NbAu5 (Cmmm), -0.8% uniaxial strain along [001] / r²SCAN / volume: 18 Å³ per atom
cubic CrMn$_2$Ni (Fm-3m), biaxially strained by +1.2% in the (001) plane / r²SCAN / net moment: 3.0 μB per atom
monoclinic InPS$_2$Se$_2$ (C2) / AFQMC / cohesive energy: 3.304 eV/atom
tetragonal Au$_2$Bi$_2$O$_2$SSe (P4mm) / rev-vdW-DF2 (remark: doubtful: it includes the strain energy of another functional's geometry) / energy of formation: -0.6 eV per atom
Zn₃AsBr₃ (Pm) / r²SCAN / static permittivity: 9
trigonal AsGa$_6$N$_5$ (P31m) / PET-OMat-S (machine-learned potential) / elastic constant C44: 72.93 GPa / Poisson's ratio (Hill average): 0.242 / Vickers hardness (empirical estimate): 12.76 GPa / longitudinal speed of sound in a polycrystal: 6.518 km/s / transverse speed of sound in a polycrystal: 3.802 km/s / elastic Debye temperature: 529.5 K
zinc-blende gallium antimonide (F-43m), +1.2% [001]/[110] shear strain / GGA-PBEsol (remark: without LO-TO splitting) / top optical phonon: 220 cm⁻¹ [measured: GaSb (F-43m): highest zone-centre phonon = 226 cm⁻¹ (by Raman scattering, on a bulk sample)]
MgGeN2 (R3m) / r2SCAN+D3(BJ) / density: 4.399 g/cm³ / mean distance to the nearest neighbour: 1.869 Å / lattice constant a: 3.187 Å / lattice constant c: 16.09 Å / mean distance from the Mg site to its 4 nearest neighbours: 2.018 Å [measured: MgGeN2 (Pna21): density = 4.41 g/cm³ (X-ray density, X-ray powder diffraction)]
tetragonal AgMgNaSiTe$_4$ (I-4) / HSE06 / volume: 33 Å³ per atom
rhombohedral K$_2$LiP (R3m) / PET-OMat-S (machine-learned potential) (remark: doubtful: it relaxed to a cell whose proportions differ from the given one's by over 8%) / shear modulus (Hill average): 7.94 GPa / Young's modulus (Hill average): 18.92 GPa / elastic constant C11: 35.54 GPa / elastic constant C12: 10.44 GPa / elastic constant C13: 3.38 GPa / elastic constant C33: 8.93 GPa
tetragonal AlSiTa$_4$ (I422) / rev-vdW-DF2 / density of states within about 0.2 eV of the Fermi level: 0.621 states/eV per atom
trigonal lithium hafnium chloride (P-31m), lattice fixed to that of Li$_2$HfBr$_6$ / LDA / calculated band gap: 4.0 eV
trigonal Co$_2$CuNb$_3$ (P-3m1), [11-20] axis strained uniaxially by +1% / MACE-MPA-0 (machine-learned potential) (remark: without LO-TO splitting) / top optical phonon: 247 cm⁻¹
monoclinic Cd$_2$Pb$_2$S$_3$Te (Pm) / LDA / calculated band gap: 0.5 eV
orthorhombic CMoV (Cmmm) / HSE06 / density of states within about 0.2 eV of the Fermi level: 0.537 states/eV per atom
hexagonal calcium oxide (P6$_3$/mmc), biaxially strained by +0.75% in the (0001) plane / GGA-PBEsol / lowest optical phonon at the zone centre (negative if imaginary): 177.2 cm⁻¹ / mean electronic relative permittivity: 3.928 / long-wavelength refractive index (mean over directions): 1.982 / birefringence (extraordinary less ordinary index): 0.040 [measured: unstrained CaO (Fm-3m): electronic permittivity = 3.27; unstrained CaO (cubic, Fm-3m): refractive index = 1.837 (293 K)]